We ran MACE-MPA-0 (machine-learned potential) on TaCr2CN2 (#38) and found that its formation energy from the elements is -0.4 eV atom⁻¹. We ran PET-MAD-S 1.6 (machine-learned potential) on Mo3AgS3 (#176) (remark: without LO-TO splitting) and found that its highest phonon wavenumber at q = 0 (without LO–TO splitting) is 341 cm-1. We ran GGA-PBE on NbTi3O8 (#21) (-0.5% (001) biaxial strain) and found that its maximum first-shell bond length around oxygen is 2.019 angstrom and its strain perpendicular to the (001) plane is 0.557 %. We ran HSE06 hybrid DFT on K2SnCl6 (Fm-3m) (+2.4% uniaxial strain along [110], other dimensions held) and found that its calculated E_g (direct) is 3.657 eV. We ran GGA-PBEsol on PbCdTe2 (#8) and found that its length of lattice vector a is 22.80 angstrom, its lattice parameter b is 4.407 angstrom, its c-axis lattice parameter is 7.603 angstrom, its density is 7.946 g/cm³, its average nearest-neighbor distance is 3.061 angstrom and its cell angle beta (conventional cell) is 109.4 deg. When GaAlSb2 (#160) (+1% (0001) biaxial strain) is calculated with DFT-LDA, the calculated E_g (direct) is 0.193 eV. We ran r²SCAN+D4 on a sheet of BiSbTe3 (-1.5% in-plane biaxial strain) (remark: doubtful) and found that its ionization energy is 5.1 eV. We ran GGA-PBE on TaSi3Ge4 (#215) (remark: without LO-TO splitting) and found that its highest phonon wavenumber at q = 0 (without LO–TO splitting) is 349 cm-1. We ran r²SCAN+rVV10 on InAlO3 (#9) (remark: doubtful: it includes the strain energy of another functional's geometry) and found that its formation energy from the elements is -2.5 eV atom⁻¹. When SiGe5P8 (Cc) is calculated with GGA-PBEsol, the mean atomic volume is 21 Å3/atom. We ran WC on VO2(R) and found that its DOS within ~0.2 eV of E_F is 0.475 states/eV per atom, its spin polarization near E_F is 92.73 % and its max. atomic spin moment m_s is 1.000 μB. We ran MACE-MPA-0 (machine-learned potential) on B20 NiSi and found that its mean atomic volume is 11 Å3/atom. As measured, NiSi (Pnma) has a volume of 12.10 Å³/atom (diffraction). We ran GFN1-xTB (tight binding) on SiGe (#51) (remark: without LO-TO splitting) and found that its highest phonon wavenumber at q = 0 (without LO–TO splitting) is 433 cm-1. As measured, Si0.5Ge0.5 (diamond-type random alloy, Fd-3m) has a highest zone-centre phonon of 490 cm⁻¹ (film, 300 K, Raman scattering). We ran GGA-PBE on CdBe4STe4 (#44) and found that its density is 4.959 g/cm³, its average nearest-neighbor distance is 2.358 angstrom, its length of lattice vector a is 4.035 angstrom, its lattice parameter b is 19.93 angstrom, its c-axis lattice parameter is 5.755 angstrom and its mean Be-site bond distance (CN = 4) is 2.425 angstrom. We ran PET-MAD-S 1.6 (machine-learned potential) on TiVAl2 (P4/mmm) and found that its formation energy from the elements is -0.4 eV atom⁻¹. We ran PBE+D3(BJ) on zinc-blende CdTe (F-43m) (-1.2% biaxial strain in the (001) plane) and found that its frequency of the lowest Γ-point optical mode (negative values denote imaginary frequencies) is 147.6 cm-1.